Calculated properties

[GGA-PBE] monoclinic PtPdF8 in C2, ε_[100] = +0.5%, uniaxial: lattice parameter a = 9.537 angstrom, b lattice parameter = 6.038 angstrom, lattice parameter c = 6.717 angstrom, mass per unit volume = 5.511 g/cc, ⟨dNN⟩ = 1.928 angstrom, shortest Pt–neighbor distance in the first coordination shell = 1.891 angstrom
[GGA-PBE] monoclinic LuAlTa2O8 in P2: electron effective mass = 3.01 m_e
[HSE06@PBE] TlBr, freestanding sheet, in-plane εxx = εyy = +0.8%: computed Eg = 3.83 eV
[MACE-MPA-0+D3(BJ) (machine-learned potential)] triclinic NaBH8O7 in P-1, +1% isotropic strain within the (001) plane: strain energy = 0.232 meV/atom, average in-plane stress (tensile positive) = 0.439 GPa
[RPBE] orthorhombic MnNiSSe in Pmc2_1: near-Fermi-level density of states (DOS, window half-width ≈ 0.2 eV) = 0.398 states/eV per atom, spin polarization near the Fermi level = 84.76 %, largest local magnetic moment (spin contribution) = 3.367 μB
[GGA-PBE] cubic WCr22C6 in Fm-3m: lattice parameter a = 10.60 angstrom
[GGA-PBEsol] monoclinic WMoN3F3 in Cm: near-Fermi-level density of states (DOS, window half-width ≈ 0.2 eV) = 0.386 states/eV per atom
[GGA-PBEsol] orthorhombic AuAgSn2 in Imm2, cell parameters taken from AuCuSn2: density of states at the Fermi energy = 0.282 states/eV per atom
[GGA-PBEsol] TiBiFe2O6 in R3, -1.6% uniaxial strain along [0001]: volume per atom = 11.2 Å³/atom
[r²SCAN] Co4GeSi3 in R3, at 4 GPa: computed Eg = 0.00 eV
[SevenNet-0+D3(BJ) (machine-learned potential)] trigonal Te in P3121, +1.5% biaxial strain in the (10-10) plane, other dimensions held (remark: doubtful): strain energy = 5.004 meV/atom, average in-plane stress (tensile positive) = 1.637 GPa
[GGA-PBE] In6Te3SeS2, sheet: lattice parameter a = 4.187 angstrom, b lattice parameter = 21.62 angstrom, ⟨dNN⟩ = 2.694 angstrom, separation of the outermost nuclei along the surface normal = 5.887 angstrom
[rev-vdW-DF2] tetragonal SrPbH4 in P4/nmm: ΔHf = -0.16 eV/atom
[GGA-PBEsol] orthorhombic ZrSi2O in Cmmm: volume per atom = 14.6 Å³/atom
[PBE+D4] Cd2Cl3Br in P3m1: electron effective mass = 0.35 m_e
[GGA-PBE] cubic perovskite KMnF3 in Pm-3m, antiferromagnetic order between adjacent (111) planes (remark: doubtful: it includes the strain energy of another functional's geometry): E − EFM (FM-initialized reference) = -51.13 meV per Mn atom
[RPBE] hexagonal AgNiO2 in P6_3/mmc (remark: doubtful): volume per atom = 12.1 Å³/atom; vs measured: AgNiO2 (R-3m): volume 11.45 Å³/atom (diffraction)
[PET-OMAD-S (machine-learned potential)] rhombohedral AlB12C2 in R-3m: Voigt–Reuss–Hill shear modulus = 176.0 GPa, isotropic Young's modulus in the Voigt–Reuss–Hill (VRH) scheme = 404.9 GPa, c11 = 478.3 GPa, c12 = 113.4 GPa, c13 = 6.36 GPa, c33 = 529.3 GPa
[PET-OMat-S (machine-learned potential)] tetragonal Pt6GaPb in P4/mmm, +1% isotropic strain within the (100) plane: strain energy = 1.254 meV/atom, average in-plane stress (tensile positive) = 1.182 GPa
[r²SCAN] WCrGe2Si2 in Amm2: ΔHf = 0.00 eV/atom
[HSE06@PBE] trigonal GaB2N2P in P3m1, pressurized to 8 GPa: computed minimum vertical band gap = 1.807 eV
[PBE+D3(BJ)] cubic ordered Zn0.25Cd0.75Te in P-43m: computed minimum vertical band gap = 0.819 eV
[rVV10] GaN in P63/mmc, at 4.5 GPa: volume strain εV = -11.03 %
[LDA] monoclinic PbSi5N8 in Pm: mass per unit volume = 4.858 g/cc, ⟨dNN⟩ = 1.756 angstrom, lattice parameter a = 7.620 angstrom, b lattice parameter = 2.984 angstrom, lattice parameter c = 7.837 angstrom, angle β between the conventional lattice vectors a and c = 118.1 degrees